Q: What does LDA give for rhombohedral Cr₂Ti₂HfN₅ [R3̄m, rhombohedral] (remark: not the ground state)?
A: The magnetic moment is 0.4 μB/atom.

In experiments on C8H7Cl4N2O2 (P21/m), a = 3.793, b = 16.716, c = 8.855 Å (single crystal, 100 K, single-crystal X-ray diffraction, on the paper's own axes).
Task: estimate the r2SCAN+D3(BJ) result for monoclinic C₈H₇Cl₄N₂O₂ [P2₁/m, monoclinic].
Answer: lattice constant a 3.759 Å, lattice constant b 16.48 Å, lattice constant c 8.801 Å, density 1.891 g/cm³, mean distance to the nearest neighbour 1.269 Å and β of the conventional cell 100.8 °

Q: What does GGA-PBEsol give for rhombohedral NiRuTaSi₃ [R3m, rhombohedral]?
A: The volume is 15 Å³/atom.

Task: estimate the GGA-PBEsol result for PbSn4S5 [R-3m] (+2.4% uniaxial strain along [0001]).
Answer: mean transverse strain -0.837 %

Q: What does PET-OMat-S (machine-learned potential) give for orthorhombic PtK₂I₃Br [Amm2, orthorhombic] (remark: without LO-TO splitting)?
A: The highest zone-center phonon is 197 cm-1.

Task: estimate the DD-r2SCANH result for triclinic C₁₀H₅ClO₃ [P1̄, triclinic] (at 2 GPa).
Answer: theoretical band gap 5.1 eV

Q: What does PBEsol+D3(BJ) give for rhombohedral AlCuSe₂ [R3m, rhombohedral]?
A: The formation energy is -0.4 eV/atom.

Task: estimate the SCAN result for Ni3Al [I4/mmm].
Answer: density of states within about 0.2 eV of the Fermi level 1.284 states/eV per atom and mean Fermi velocity 1.799 10⁵ m/s

Q: What does MACE-MPA-0 (machine-learned potential) give for rhombohedral GaMn₄Ge₃ [R3, rhombohedral] (ε_biax = +2.4% in the (101̄0) plane)?
A: The energy relative to the unstrained cell is 10.10 meV/atom and the mean in-plane stress, positive in tension is 4.709 GPa.

Task: estimate the r²SCAN result for tetragonal Au₄Pt₄Zr [I4/mmm, tetragonal] (under +1.5% shear between [100] and [001]).
Answer: mean distance to the nearest neighbour 2.827 Å, shortest distance from Au to its first shell of neighbours 2.838 Å and longest distance from Au to its first shell of neighbours 2.906 Å

Task: estimate the rev-vdW-DF2 result for trigonal ScGe₂InTe₅ [P3m1, trigonal].
Answer: formation energy -0.4 eV/atom

Q: What does r²SCAN give for monoclinic NbTaO₅ [Pm, monoclinic] (ε_biax = +1.6% in the (001) plane)?
A: The theoretical band gap is 1.9 eV.

Q: What does r2SCAN-L give for tetragonal Zn₃Ni₂Ti [P4/mmm, tetragonal]?
A: The density of states within about 0.2 eV of the Fermi level is 0.711 states/eV per atom.

Task: estimate the GGA-PBEsol result for tetragonal RuIr₅Ta₂Ge₄ [I4/mmm, tetragonal] (keeping the Ta₂Ir₅RuSi₄ lattice) (remark: doubtful).
Answer: density of states within about 0.4 eV of the Fermi level 0.420 states/eV per atom

Experiment gives C11H7AuIN (P-1) at ambient pressure a volume of 13.35 Å³/atom (296 K, diffraction).
Q: What does r2SCAN+D3(BJ) give for C11H7AuIN [P-1] (at 2 GPa)?
A: The volume is 11 Å³/atom.

Q: What does rVV10 give for monoclinic C₁₂Cl₈N₄O₂ [C2/m, monoclinic]?
A: The volume is 16 Å³/atom.

Q: What does SCAN+rVV10 give for tetragonal CoHf₄Zr [P4/mmm, tetragonal] (+2.4% uniaxial deformation along [001], cell otherwise fixed)?
A: The density of states within about 0.2 eV of the Fermi level is 1.111 states/eV per atom.

Task: estimate the GW (G0W0 from PBEsol) result for orthorhombic NaHCl₂ [Pnnm, orthorhombic] (+4.5% strain applied along the [010] axis).
Answer: theoretical smallest direct gap 8.218 eV

Task: estimate the rSCAN result for thortveitite-type Mn₂As₂O₇ (ferromagnetic) (remark: doubtful: it includes the strain energy of another functional's geometry).
Answer: formation energy -1.7 eV/atom

Q: What does HSE give for tetragonal MgCu₂Sr₂O₂Se₂ [I4/mmm, tetragonal] (at 8 GPa)?
A: The electron effective mass is 0.24 m_e.

Q: What does r²SCAN give for tetragonal ReRb₂CsO₄ [I4̄2m, tetragonal] (remark: doubtful)?
A: The hole mass (harmonic mean over directions) is 3.140 m_e.

Task: estimate the GGA-PBEsol result for Fe13Ir3 [P4/mmm].
Answer: magnetic moment 2.2 μB/atom

Q: What does optPBE-vdW give for monoclinic RuMoTa₄C₂N₄ [Cm, monoclinic] (ε_biax = +1.5% in the (001) plane) (remark: doubtful: the cells may differ in a second way, such as a distortion that only some of them made, so their differences needn't come from the stated change)?
A: The volume is 12 Å³/atom.

Q: What does HSE give for In2B2As3Sb [Fmm2] (at 0.5 GPa)?
A: The theoretical band gap is 0.0 eV.

Task: estimate the r²SCAN result for monoclinic RhCrV₂Ta₂ [Pm, monoclinic].
Answer: volume 15 Å³/atom

Task: estimate the GGA-PBEsol result for monoclinic NiCoRu₆Mo₄ [Cm, monoclinic] (+1.5% uniaxial deformation along [001], cell otherwise fixed).
Answer: theoretical band gap 0.0 eV

Task: estimate the GGA-PBEsol result for tetragonal Cu₃Co [P4/nmm, tetragonal] (remark: without LO-TO splitting).
Answer: highest zone-center phonon 279 cm-1

Q: What does TPSS give for monoclinic MoP₂ [C2/m, monoclinic]?
A: The density of states within about 0.2 eV of the Fermi level is 0.242 states/eV per atom.

Q: What does r2SCAN+D3(BJ) give for monoclinic C₂₀H₂₈F₂O₄ [P2₁/c, monoclinic]?
A: The lowest optical phonon at the zone centre (negative if imaginary) is 31.80 cm⁻¹, the mean electronic relative permittivity is 2.476 and the long-wavelength refractive index (mean over directions) is 1.573.

Q: What does r2SCAN+D3(BJ)-ATM give for Pd2AlSn [P21/c] (-0.8% uniaxial strain along [001])?
A: The volume is 17 Å³/atom.

In the lab, unstrained LaSeF (P63/mmc) shows a = 4.217, c = 8.188 Å.
Task: estimate the GGA-PBEsol result for LaSeF [P63/mmc] (+1% biaxial strain in the (0001) plane).
Answer: lattice constant a 4.218 Å, lattice constant c 8.057 Å, density 6.338 g/cm³, mean distance to the nearest neighbour 2.677 Å, shortest distance from La to its first shell of neighbours 2.435 Å and longest distance from La to its first shell of neighbours 2.435 Å

Task: estimate the GGA-PBEsol result for monoclinic Fe₂Ca₂Ge₂C [C2/m, monoclinic].
Answer: lattice constant a 10.61 Å, lattice constant b 3.983 Å, lattice constant c 6.954 Å, density 5.104 g/cm³, mean distance to the nearest neighbour 2.164 Å and β of the conventional cell 129.4 °